DFT results

We ran LDA on ordered Ge1.5Si1.5N4 (Imm2) (+1% equibiaxial strain in (001)) and found that its computed E_g (direct) is 1.908 eV.

When unstrained KLaTiO4 (P4/nmm) is measured, the band gap is 4.09 eV (powder). When KLaTiO4 (P4/nmm) (-1.6% equibiaxial strain in (001)) is calculated with HSE06, the computed E_g (direct) is 4.262 eV.

We ran HSE06@PBE on SrCaMoWO8 (I-4) (+3% equibiaxial strain in (001)) and found that its computed E_g (direct) is 5.588 eV.

We ran HSE06 on LaLuSc2O6 (P-3m1) (+1% equibiaxial strain in (0001)) and found that its computed E_g (direct) is 4.823 eV.

When a sheet of LaLuGeI2 (+2.4% biaxial strain in its plane) is calculated with HSE06@PBE, the computed E_g (direct) is 1.150 eV.

We ran PBE+D3(BJ) on CsO3Cl (R3m) (-0.75% equibiaxial strain in (11-20)) and found that its computed E_g (direct) is 4.963 eV.

We ran PBEsol on pyrochlore Lu2Ti2O7 and found that its computed E_g (direct) is 2.521 eV.

When LiCuS (P6_3/mmc) (+1% equibiaxial strain in (0001)) is calculated with PBE, the computed E_g (direct) is 0.707 eV.

When ordered SnS1.5Se0.5 (P3m1) (+1% equibiaxial strain in (0001)) is calculated with GW (G0W0 from PBE), the computed E_g (direct) is 1.743 eV.

In experiments on unstrained CsCdBr3 (P63/mmc), the optical gap is 4.1 eV (experimental value quoted from earlier work). When hexagonal CsCdBr3 (+2% strain along [11-20], no Poisson relaxation) is calculated with PBE, the computed E_g (direct) is 2.916 eV.

As measured, YTaO4 (C2/c) at ambient pressure has a band gap of 5.0 eV (transmittance). We ran PBEsol on YTaO4 (P-4m2) (at 1.5 GPa) and found that its computed E_g (direct) is 2.797 eV.

When In3Ga3PAs5 (Pmm2) (+1.5% uniaxial strain along [001], other dimensions held) is calculated with PBEsol0, the computed E_g (direct) is 1.387 eV.

Measurements on Ga2AlN3 (alloy, P63mc) find a band gap of 4.09 eV (film, photoluminescence peak). When Ga2AlN3 (P3m1) (+1.6% biaxial strain in the (10-10) plane) is calculated with GLLB-SC, the computed E_g (direct) is 3.504 eV.

We ran r²SCAN+D4 on AlB3N4 (P-6m2) (under 0.5 GPa) and found that its computed E_g (direct) is 3.016 eV.

We ran PBEsol on La2MgSnO6 (P4/mmm) and found that its computed E_g (direct) is 2.991 eV.

When SrGaGeH (P3m1) (+2% equibiaxial strain in (10-10)) is calculated with GW (G0W0 from LDA) (remark: doubtful: the step to a band edge, which was taken from another method's bands, may not hold here), the computed E_g (direct) is 0.455 eV.